PET-OMat-S+D3(BJ) (machine-learned potential) gives 3R-indium monoselenide a volume per atom of 29.3 Å³/atom.
DFT-LDA predicts that Ga2AlP2As (space group I-4m2) (-0.75% biaxial strain in the (001) plane) has a volume per atom of 20.6 Å³/atom.
HSE06+D3(BJ) predicts that As2OSe2 (space group P21) has a volume per atom of 20.6 Å³/atom.
vdW-DF-cx predicts that Pt<sub>3</sub>GeSi<sub>2</sub> (space group Cm) has a volume per atom of 16.6 Å³/atom.
DFT (PBEsol) gives Mg<sub>3</sub>ZnO<sub>4</sub> (space group P-43m) (at 8 GPa) a volume per atom of 11.2 Å³/atom.
vdW-DF-cx gives In<sub>4</sub>As<sub>3</sub>Bi (space group Amm2) a volume per atom of 31.4 Å³/atom.
EAM (force field) predicts that MoSi2-type Ti<sub>2</sub>Pd has a volume per atom of 17.2 Å³/atom. In experiments on it, the volume is 16.00 Å³/atom (diffraction).
HISS predicts that AlGe<sub>2</sub>Sb (space group I-42d) has a volume per atom of 26.0 Å³/atom.
HSE06 hybrid DFT gives Si2CN4 (space group Aea2) (+1.2% uniaxial strain along [100]) a volume per atom of 13.3 Å³/atom.
DFT (PBEsol) gives Mo<sub>2</sub>CuAl<sub>9</sub> (space group P312) a volume per atom of 14.9 Å³/atom.
HSE06 hybrid DFT gives Al5P2As2Bi (space group R3m) (-1.5% biaxial strain in the (0001) plane) a volume per atom of 23.0 Å³/atom.
DFT (PBEsol) predicts that TiNbSnC (space group P-6m2) has a volume per atom of 14.9 Å³/atom.
r2SCAN meta-GGA predicts that BaCaMo<sub>4</sub>O<sub>8</sub> (space group Amm2) has a volume per atom of 11.9 Å³/atom.
r2SCAN+rVV10 gives YVIr2Al (space group I-4m2) a volume per atom of 17.7 Å³/atom.
r2SCAN meta-GGA predicts that SrAg<sub>4</sub>P<sub>2</sub> (space group R-3m) has a volume per atom of 19.9 Å³/atom.
MACE-MPA-0 (machine-learned potential) gives YZrNi<sub>4</sub>Ga<sub>2</sub> (space group P-6m2) a volume per atom of 15.6 Å³/atom.